Calculated properties

compound, space group, method, average volume per atom [Å3/atom], experiment
RbNaZnO2, C2/c, SevenNet-0 (machine-learned potential), 16.5, -
Hf2MoCu, P4/mmm, DFT-HSE06, 17.9, -
trigonal AsBeHMg, P3m1, DFT-r2SCAN, 13.0, -
monoclinic KO, C2/m, r2SCAN+D4, 19.2, KO (Cmce): volume 19.10 Å³/atom (diffraction)